Computed values

r2SCAN+rVV10 run on HoOCl in R-3m finished: volume per atom = 19 Å^3/atom [expt.: HoOCl (P4/nmm): volume = 16.68 Å³/atom (diffraction)]
r²SCAN run on Mn3SnH in Pm-3m finished: volume per atom = 13 Å^3/atom
GGA-PBE run on Cs5GdS4 in C2/c finished: largest atomic magnetic moment = 6.90 μ_B, saturation magnetic polarisation J_s = 0.18 T, ferromagnetic stabilization energy relative to the lowest competing magnetic order = 0.0 meV per magnetic atom
GGA-PBE run on SmS in Fm-3m, spin-unpolarized finished: ΔE_f = -2.0 eV atom⁻¹ [expt.: SmS (Fm-3m): formation enthalpy = -103.2 kcal/mol, or -2.238 eV/atom (298 K)]
r2SCAN+U run on Lu2CoRuO6 in P21/m finished: ΔE_f = -2.6 eV atom⁻¹
PBE force theorem run on Rb2MnCl5 in P4/mmm, transition: Néel finished: paramagnetic Curie temperature θ_p (force theorem) = -394 K, magnon bandwidth W (force theorem) = 58 meV, force-theorem magnon velocity = 43.2 km s⁻¹
r²SCAN run on ScTiBN in Cmcm finished: ΔE_f = -1.5 eV atom⁻¹
GGA-PBE run on Pb4O3I2 in C222 finished: density = 7.76 g cm⁻³, cohesive energy E_c = 3.58 eV atom⁻¹
GGA-PBEsol run on CoNi14In7 in C2/m finished: ΔE_f = -0.1 eV atom⁻¹
r²SCAN run on KAg3Se2 in C2/m finished: volume per atom = 24 Å^3/atom
r2SCANh run on Cd3Zn3(BO3)4 in R3 finished: calculated bandgap energy = 3.5 eV
r2SCAN+rVV10 run on BeHCl in C2221 finished: density = 1.88 g cm⁻³, energy relative to competing phases = 30 meV/atom, cohesive energy E_c = 3.38 eV atom⁻¹
GGA-PBE run on La2MgCo6 in I41/amd finished: magnetic moment per atom = 0.7 μB/atom
r²SCAN run on Tl3Bi2Mn2Cl13 in P1 finished: ΔE_f = -1.3 eV atom⁻¹
r²SCAN run on NbOF3 in I4 finished: volume per atom = 14 Å^3/atom
r2SCAN+rVV10 run on Na2Se3 in Cmc21 finished: ΔE_f = -0.8 eV atom⁻¹
r²SCAN run on NiPS in P21/c finished: magnetic moment per atom = 0.0 μB/atom
r²SCAN run on AuIn5Bi in I4mm finished: magnetic moment per atom = 0.0 μB/atom
r2SCAN+rVV10 run on Na3GdCl6 in R-3 finished: volume per atom = 26 Å^3/atom
r2SCAN+rVV10 run on CoO2H in Pa-3 finished: density = 5.90 g cm⁻³, cohesive energy E_c = 4.44 eV atom⁻¹ [expt.: CoO2H (R-3m): density = 4.72 g/cm³]
r2SCAN+U run on MgMn2Fe3O8 in Cm finished: density = 4.64 g cm⁻³, energy relative to competing phases = 26 meV/atom
r2SCAN+rVV10 run on KThCl3F2 in Pnma finished: ΔE_f = -3.1 eV atom⁻¹
GGA-PBE run on rhombohedral CsGeI3 finished: density = 4.25 g cm⁻³, energy relative to competing phases = -15 meV/atom, cohesive energy E_c = 2.53 eV atom⁻¹
r2SCAN+rVV10 run on CsLuF4 in P-3m1 finished: ΔE_f = -3.9 eV atom⁻¹
GGA-PBE run on BaPtGe in P213 finished: volume per atom = 27 Å^3/atom [expt.: volume = 25.59 Å³/atom (diffraction)]
r2SCAN+rVV10 run on TlBr in P42/nmc finished: ΔE_f = -0.9 eV atom⁻¹ [expt.: TlBr (CsCl type, Pm-3m): formation enthalpy = -172.3 kJ/mol, or -0.8929 eV/atom (298 K)]
GGA-PBE run on vacancy-ordered double perovskite Rb2PdCl6 in Fm-3m finished: volume per atom = 29 Å^3/atom [expt.: volume = 27.69 Å³/atom (diffraction)]
r2SCAN+U run on NiOsF6 in R-3 finished: calculated smallest valence-to-conduction band separation at the same k-point = 0.71 eV
r2SCAN+U run on MgNi2O4 in I41/amd finished: calculated smallest valence-to-conduction band separation at the same k-point = 0.65 eV
r2SCAN+U+rVV10 run on MnBr in R-3m finished: density = 4.51 g cm⁻³, energy relative to competing phases = 224 meV/atom
HSE run on InGaS3 in Cmc21 finished: calculated bandgap energy = 2.8 eV [expt.: InGaS3 (P61): band gap = 2.73 eV (imaging spectroscopic ellipsometry)]
PBEsol, fully quasi-harmonic run on Li6Mg4O7 in R-3m finished: mean linear thermal expansion coefficient at 300 K (full QHA, PBEsol) = 17.3 ×10⁻⁶ K⁻¹